DFT results

compound	space group	experiment	theory	remark	highest optical phonon frequency at Γ [cm-1]
AuPO3	C2221	-	r²SCAN+rVV10	without LO-TO splitting	1192
HgBrF	Pmmn	-	r²SCAN+D4	without LO-TO splitting	308
Sn2SeI2	R-3m	-	r²SCAN+rVV10	without LO-TO splitting	150
In(SH)S	R3m	-	r2SCAN	without LO-TO splitting	2303
Ca2Ag2Sn2Te5	P3m1	-	r2SCAN	without LO-TO splitting	214
Cs2KSc3Hf2S10	Cm	-	r²SCAN+rVV10	without LO-TO splitting	345
MgNbC2O5	C2/m	-	r²SCAN+rVV10	without LO-TO splitting	1838
cinnabar-type mercury selenide	-	HgSe (F-43m): highest zone-centre phonon 133 cm⁻¹ (90 K, Raman scattering)	r²SCAN+D4	without LO-TO splitting	224
NaBaTeF	P4/nmm	-	r2SCAN	without LO-TO splitting	263
K2BaBr4	I-42d	-	r²SCAN+rVV10	without LO-TO splitting	141
CsBrO3	R3m	-	r2SCAN	without LO-TO splitting	803
Cu3TaTe3Se	R3m	-	r2SCAN	without LO-TO splitting	268
ordered Ba0.5Ca0.5TiO3	R3	-	r2SCAN	without LO-TO splitting	806
Rb2LiGaF6	R-3m	-	r2SCAN	without LO-TO splitting	543
rubidium tetrafluoroborate (RbBF4)	I4_1/amd	-	r²SCAN+rVV10	without LO-TO splitting	1101
LaB3N4	P-6m2	-	r2SCAN	without LO-TO splitting	1261
CsGeBrCl2	P3_1	-	r²SCAN+rVV10	without LO-TO splitting	281
Ra2LuPaO6	Fm-3m	-	r2SCAN	without LO-TO splitting	756
TlLuTe2	R-3m	-	r²SCAN+rVV10	without LO-TO splitting	141
niobium oxide diiodide (NbOI2)	C2	highest zone-centre phonon 612 cm⁻¹ (Raman)	r2SCAN	without LO-TO splitting	511
BaCa2TiO5	Immm	-	r2SCAN	without LO-TO splitting	624
CsHfO(AsO4)	Pna2_1	-	r2SCAN	without LO-TO splitting	924
neodymium aluminate (NdAlO3)	R-3c	-	r2SCAN	without LO-TO splitting	774
Cs2K7O3I3	P4/mmm	-	r2SCAN	without LO-TO splitting	309
Li2PbO3	C2/c	-	r2SCAN	without LO-TO splitting	629
KZnVO4	I-4	-	r2SCAN	without LO-TO splitting	900
Li2ZnF4	C2/m	-	r2SCAN	without LO-TO splitting	578
La2TaON3	I4mm	-	PBEsol	without LO-TO splitting	688
TlAsS2	R-3m	-	r²SCAN+rVV10	without LO-TO splitting	268
Ca2(CN2)F2	P2_1/m	-	HSE06	without LO-TO splitting	2093
ZrVO3(PO4)	C2/m	-	r2SCAN	without LO-TO splitting	1190
lithium aluminate (LiAlO2)	Fmm2	-	r2SCAN	without LO-TO splitting	918